Calculated properties

Ni1 O4 Pb1 Rb2 (P2/m) / PBEsol+DMFT / highest long-lived on-site d-electron moment in the paramagnetic (PM) phase: 1.895 μ_B / maximum equal-time d-shell moment: 1.928 μ_B
Te6 Ti1 V1 Zr1 (Cm), +1.6% biaxial (001) strain at constant perpendicular cell length / r2SCAN / magnetization M: 0.20 Bohr magnetons per atom
Ge3Pb4C5 (P3m1) / r2SCAN / average volume per atom: 17.9 Å³/atom
Be2 Pb1 Sn2 Te5 (I4mm) / PBEsol / formation energy: -0.03 eV per atom
Fe4 Ga3 Zn1 (R-3m) / HSE06 / magnetization M: 1.37 Bohr magnetons per atom
Nb1 Ru3 (I4/mmm) / optB88-vdW / average volume per atom: 14.8 Å³/atom
ordered TiTa0.5Nb0.5RuAl5 (I4/mmm) / MACE-MPA-0 (machine-learned potential) (remark: doubtful: this method may have relaxed the cell to another structure than the given one) / bulk modulus: 156 GPa
Ag1 Co4 Nb2 W1 (Pmmm) / r2SCAN / ρ_calc: 11.05 g/cm3 / mean nearest-neighbor separation: 2.570 angstrom / a-axis lattice constant: 3.727 angstrom / length of lattice vector b: 3.824 angstrom / unit-cell edge length c: 7.521 angstrom / average distance from the Ag site to its 12 nearest neighbors: 2.741 angstrom
Ir7 Ta1 (Fm-3m) / GFN1-xTB (tight binding) / polycrystalline longitudinal sound velocity: 4.526 km/s / speed of sound (shear waves, polycrystal): 2.667 km/s / elastic Debye temperature θD: 359.0 K
rhombohedral LAO, shear strain of +1.2% between the [1-100] and [11-20] directions / r2SCAN / calculated lowest direct band-gap energy E_dir: 4.272 eV [experiment: unstrained LaAlO3 (R-3c): band gap = 5.6 eV (single crystal, optical measurement)]
Be2Cd3SSe4 (I-4m2) / HSE06 / average volume per atom: 23.0 Å³/atom
cesium hexabromotantalate(V) (R-3) / WC / average volume per atom: 34.1 Å³/atom